Simulation summary

formula  symmetry  system  experimental value  method  result
spinel silicon nitride  -  -  Si3N4 (P63/m): volume = 10.40 Å³/atom (295 K, diffraction)  PET-OMat-S (machine-learned potential)  V/N 8.4 Å^3/atom
hexagonal Na (sodium)  P63/mmc, hexagonal  -  volume = 37.81 Å³/atom (5 K, diffraction)  r²SCAN+D3(BJ)  V/N 36.3 Å^3/atom
MnFe  P4/mmm  +2.4% uniaxial strain along [001]  -  MEAM (force field)  V/N 12.1 Å^3/atom
cubic Ba2PbTiO6 (barium lead titanium oxide)  Fm-3m, cubic  -  -  SevenNet-l3i5 (machine-learned potential)  lowest q = 0 optical phonon frequency ν_opt (minus sign if imaginary) 55.88 1/cm